Calculated properties

Within r²SCAN0, C$_{7}$H$_{5}$P (Pc, monoclinic) (uniaxial [010] strain of +1%) (remark: doubtful: the cell may not be fully relaxed) is found to have a calculated E$_{g}$ of 4.61 eV.
C$_{30}$H$_{12}$O$_{4}$ (P$\bar{1}$, triclinic) was studied in rVV10, where its volume equals 9.5 Å^3/atom. Experimentally, it has a volume of 9.88 Å³/atom (298 K, diffraction).
Ag1 Co1 Cu1 Sn1 (Pmmm, orthorhombic) (shear strain of +4.5% between the [010] and [100] directions) was studied in optB88-vdW, where its lowest ω$_{opt}$(Γ) (< 0 if imaginary) equals 52.56 cm⁻¹.
Within GGA-PBEsol, Ba2 Mg2 O1 Sb2 (I4/mmm, tetragonal) is found to have a volume of 26.4 Å^3/atom.